Computed values

| crystal | space group | system | lab value | method | remark | atomic volume [Å³/atom] |
|---|---|---|---|---|---|---|
| CsAsF4 | C2 | - | CsAsF4 (P21): volume = 21.10 Å³/atom (diffraction) | PET-MAD-S 1.6 (machine-learned potential) | - | 21.3 |
| Co$_9$B$_2$Ge$_4$ | I$\bar{4}$2m | [001] axis strained uniaxially by +4.5% | - | r2SCAN meta-GGA | - | 10.9 |
| tetragonal zinc orthotitanate | - | (001) in-plane biaxial strain of -0.75% | unstrained Zn2TiO4 (P4322): volume = 10.81 Å³/atom (diffraction) | rigid-ion Morse (force field) | - | 10.6 |
| Sc$_4$AuCu$_2$Ga | R$\bar{3}$m | - | - | SOGGA | - | 17.5 |
| AuHg$_4$ | I4/m | - | - | DFT (PBEsol) | doubtful: it relaxed to a cell whose proportions differ from the given one's by over 8% | 21.9 |
| HfTa$_4$MoSi$_4$ | P4/m | - | - | MACE-MPA-0 (machine-learned potential) | - | 15.4 |
| ordered Zr$_{0.5}$Ti$_{0.5}$MoS$_4$ | P$\bar{6}$m2 | - | - | r2SCAN+D3(BJ) | - | 19.2 |
| TiTa$_2$MoO$_6$ | R3 | - | - | DFT (PBEsol) | - | 11.0 |
| LaYAl2 | Amm2 | - | - | DFT (PBEsol) | - | 25.4 |
| Ga4Al3In3P4Sb6 | Cm | at 3 GPa | - | DFT (PBEsol) | - | 25.5 |
| D022 NbAl3 | I4/mmm | - | - | DFT-LDA | - | 15.3 |
| C21H12OS2 | P2/c | - | volume = 10.89 Å³/atom (293 K, diffraction) | r2SCAN+rVV10 | - | 10.2 |